At the r2SCAN meta-GGA level, monoclinic Re5RuB2 [Cm] shows a formation energy of -0.21 eV atom⁻¹.
According to G0W0 with the Bethe-Salpeter equation (from r²SCAN), alpha-GaPO4 [P3121] has a lowest direct excitonic transition energy from G₀W₀ and the Bethe–Salpeter equation of 7.46 eV and a calculated Eb of the optical-gap exciton of 0.98 eV.
At the DFT (PBE) level, cubic Ca2FeH6 [Fm-3m] shows a calculated band gap of 1.44 eV.
At the r²SCAN+U level, monoclinic In3MoBr5 [C2/m] shows a net spin moment of 0.00 μ_B/atom.
According to G0W0 from r²SCAN, GeSiH2Cl6 [P3] has a smallest direct quasiparticle gap from G0W0 on top of r2SCAN of 8.39 eV and an energy difference between the lowest direct and fundamental quasiparticle gaps (G₀W₀, r²SCAN starting point) of 0.00 eV.
According to HSEsol, orthorhombic Na2TiN2 [Ibam] has a net spin moment of 0.00 μ_B/atom.
According to r²SCAN+rVV10, trigonal ordered K0.5Na0.5CuTe [P-3m1] has a formation energy of -0.63 eV atom⁻¹.
According to HSEsol, BaCu2TiSe4 [Ama2] has a formation energy of -1.16 eV atom⁻¹.
At the r2SCAN meta-GGA level, tetragonal Li2BaAs2 [I4/mmm] shows a net spin moment of 0.00 μ_B/atom.
According to r2SCAN meta-GGA, tetragonal K2PdCl4 [P4/mmm] has a density of 2.65 g/cc, a ΔE vs. competing phases of -56 meV per atom and an energy of cohesion of 3.19 eV atom⁻¹. As measured, it has a density of 2.67 g/cm³ (flotation).
According to r2SCAN meta-GGA, NaMgNiH6 [F-43m] has a H-s PDOS at EF of 0.106 per eV per atom of any kind.
At the r²SCAN with spin-orbit coupling, self-consistent level, orthorhombic WMnB [Pnma] shows a K (self-consistent r2SCAN+SOC) of 1.69 MJ/m³ and a MAE per magnetic atom (r2SCAN, self-consistent) of 0.337 meV.
According to DFT (PBE), trigonal ZrTaCH [P-3m1] has a net spin moment of 0.00 μ_B/atom.
According to HSE06 hybrid DFT, tetragonal Na2AgCl3 [I4/mmm] has a calculated band gap of 3.48 eV.
According to HSE06 hybrid DFT, monoclinic RbSbO2 [C2/c] has a calculated band gap of 3.22 eV.
At the r²SCAN+rVV10 level, hexagonal Ba3Ca3SnBi2 [P-62m] shows a volume per atom of 37.9 Å^3/atom.
At the r²SCAN+U level, orthorhombic AgFeF3 [Cmmm] shows a volume per atom of 13.3 Å^3/atom.
According to r²SCAN+rVV10, CsMnPdF6 [P41] has a formation energy of -2.48 eV atom⁻¹.
According to r2SCAN meta-GGA, monoclinic Sr3N2Te [P21/m] has a maximum local magnetic moment of 0.12 μ_B, a saturation magnetization of 0.00 T, a magnitude of the spin polarization at the Fermi level of 96 % and an E(lowest non-FM order) − E(FM) of 17 meV per magnetic atom.
At the r2SCAN meta-GGA level, trigonal Bi4FeSe4 [P-3m1] shows a maximum local magnetic moment of 3.44 μ_B, a saturation magnetization of 0.00 T, a magnitude of the spin polarization at the Fermi level of 0.0 % and an E(lowest non-FM order) − E(FM) of -111.2 meV per magnetic atom.
According to r2SCAN meta-GGA, PuNi3-type YIr3 has a volume per atom of 17.5 Å^3/atom.
At the HSE06 hybrid DFT level, rhombohedral Ba5Cu2Sb2Te3 [R-3m] shows a calculated band gap of 0.97 eV.
At the r2SCAN meta-GGA level, tetragonal GdGa6 [P4/nbm] shows a density of 7.17 g/cc, a ΔE vs. competing phases of -16 meV per atom, an energy of cohesion of 3.35 eV atom⁻¹ and a density of states at the Fermi energy of 0.14 per eV per atom.
At the r2SCAN meta-GGA level, tetragonal MnAsO4 [I41md] shows a formation energy of -1.58 eV atom⁻¹.
At the DFT-LDA level, tetragonal UPS [P4/nmm] (remark: the magnetic order is undecided) shows a net spin moment of 0.00 μ_B/atom. In experiments on it, the saturation moment per atom is 0.3467 μB (5 K, spontaneous moment from easy-axis magnetisation).
At the r²SCAN+D4 level, monoclinic Cd2As3I [C2/c] shows a density of 5.96 g/cc and a ΔE vs. competing phases of -17 meV per atom.
According to r2SCAN meta-GGA, Tl3PS4 [Cmcm] has a formation energy of -0.50 eV atom⁻¹.
According to HSEsol, Cu2CdHfTe4 [P-42m] has a calculated band gap of 1.81 eV.
According to r²SCAN+rVV10, hexagonal Cr(NH2)3 [P63/m] has a volume per atom of 8.6 Å^3/atom.
According to r2SCAN meta-GGA, hexagonal RhGa [P63/mmc] has a formation energy of -0.49 eV atom⁻¹. Measurements on RhGa (Pm-3m) find a formation enthalpy of -146 kJ/mol (give or take 0.024, by direct synthesis calorimetry).
At the r²SCAN+rVV10 level, Pb2VO3F2 [I4mm] shows a density of 7.73 g/cc, a ΔE vs. competing phases of 98 meV per atom and an energy of cohesion of 4.93 eV atom⁻¹.
At the HSEsol level, monoclinic ordered ZrI1.25Br0.75 [Pm] shows a formation energy of -1.23 eV atom⁻¹.